According to optB86b-vdW, AgMg$_2$GaSe$_4$ in No. 31 has a calculated minimum vertical band gap of 1.493 eV.
At the PBE0 level, ordered Hg$_{0.5}$Mg$_{0.5}$Se in No. 156 (P = 1 GPa) shows a calculated minimum vertical band gap of 1.797 eV.
At the GW (G0W0 from PBE) level, Si$_2$N$_2$O in No. 36 shows a calculated minimum vertical band gap of 7.064 eV.
At the HSE06@PBE level, ordered Ge$_{1.5}$Si$_{1.5}$N$_4$ in No. 146 (-3.6% isotropic strain within the (0001) plane) shows a calculated minimum vertical band gap of 4.790 eV.
According to DFT-PBE, a 2D sheet of Sb$_2$Se$_3$ has a calculated minimum vertical band gap of 0.901 eV.
At the DFT-PBE level, BaPbSn$_2$O$_6$ in No. 123 shows a calculated minimum vertical band gap of 1.417 eV.
According to DFT-PBEsol, a 2D sheet of AlAs has a calculated minimum vertical band gap of 2.117 eV.
At the HSE06@PBE level, MgYGaO$_4$ in No. 107 shows a calculated minimum vertical band gap of 4.814 eV.
According to DFT-PBEsol, Rb3TaNb2O9 in Cm has a calculated minimum vertical band gap of 2.611 eV.
At the rev-vdW-DF2 level, ordered Mo$_{0.75}$W$_{0.25}$Te$_2$ in No. 44 (+1% isotropic strain within the (010) plane) shows a calculated minimum vertical band gap of 0.903 eV.
At the HSE06@PBE level, AlBN2 in P3m1 (+3% biaxial strain in the (0001) plane) shows a calculated minimum vertical band gap of 5.561 eV.
At the DFT (LDA) level, Lu$_2$TaNbO$_8$ in No. 3 shows a calculated minimum vertical band gap of 3.678 eV.
According to PBE0@PBE, WSTe in Pm (+2% biaxial strain in the (001) plane, other dimensions held) has a calculated minimum vertical band gap of 1.574 eV.
According to HSE06@PBE, alpha-Si$_3$N$_4$ (under uniaxial strain of -1.2% in the [0001] direction) has a calculated minimum vertical band gap of 6.004 eV. As measured, unstrained Si3N4 (P31c) has an optical gap of 5.6 eV (powder, diffuse reflectance edge).
At the DFT-HSE06 level, a 2D sheet of SnSb$_2$Te$_4$ (biaxially strained in plane by +1.2%) shows a calculated minimum vertical band gap of 1.028 eV.
According to r2SCANh, Al$_4$P$_2$AsSb in No. 8 has a calculated minimum vertical band gap of 1.673 eV.
At the PBE+D3(BJ) level, a 2D sheet of BiSbI$_6$ shows a calculated minimum vertical band gap of 2.461 eV.
According to PBEsol+D3(BJ), chalcopyrite CuGaS$_2$ in No. 122 has a calculated minimum vertical band gap of 1.200 eV. As measured, it has a band gap of 2.53 eV.
According to HSE06@PBE, Hg$_6$Si$_2$O$_7$ in No. 12 (+2% isotropic strain within the (010) plane) has a calculated minimum vertical band gap of 2.180 eV.
According to PW91, ordered Sc$_{0.75}$Al$_{0.25}$N in No. 65 has a calculated minimum vertical band gap of 0.222 eV.
At the DFT (LDA) level, Na$_3$BiO$_4$ in No. 121 shows a calculated minimum vertical band gap of 1.458 eV. In the lab, Na3BiO4 (monoclinic, P2/c) shows a band gap of 2.61 eV (powder).
According to GW (G0W0 from PBE), LaScBiAlO$_6$ in No. 146 (under uniaxial strain of -3.6% in the [1$\bar{1}$00] direction) has a calculated minimum vertical band gap of 3.869 eV.
According to DFT-PBE, Ba$_2$PbSn$_3$O$_9$ in No. 123 (P = 10 GPa) has a calculated minimum vertical band gap of 2.022 eV.
According to HSE03, LiAgGeS3 in P21 (+2% biaxial strain in the (001) plane) has a calculated minimum vertical band gap of 2.325 eV.
At the DFT-PBEsol level, Mg$_2$GeSiO$_6$ in No. 146 (-2.4% isotropic strain within the (0001) plane) shows a calculated minimum vertical band gap of 5.180 eV.
According to HSE06@PBE, cubic BiAlO$_3$ (initial space group: Pm-3m) has a calculated minimum vertical band gap of 3.042 eV.
At the DFT-PBE level, HfTiZr$_2$O$_8$ in No. 121 (under uniaxial strain of +0.75% in the [001] direction) shows a calculated minimum vertical band gap of 3.533 eV.
At the GW (G0W0 from PBE) level, GaSb shows a calculated minimum vertical band gap of 1.023 eV. Experimentally, it has a band gap of 0.67 eV (direct).
According to revPBE, BiTlSe2 in R-3m (remark: doubtful: the gap is so narrow that the bands may be crossed or inverted) has a calculated minimum vertical band gap of 0.058 eV.
According to HSE06@PBE, cristobalite-type BPO$_4$ ((001) biaxial strain, ε$_∥$ = -3%, ε$_⊥$ = 0) has a calculated minimum vertical band gap of 9.819 eV.
According to PBEsol0, wurtzite InSb in No. 186 (+0.8% isotropic strain within the (0001) plane) has a calculated minimum vertical band gap of 0.617 eV. Experimentally, unstrained InSb (cubic, F-43m) has a band gap of 0.18 eV (300 K).
At the DFT-r2SCAN level, wurtzite Si$_{0.5}$Ge$_{0.5}$ (under uniaxial strain of +1.2% in the [11$\bar{2}$0] direction) shows a calculated minimum vertical band gap of 0.612 eV.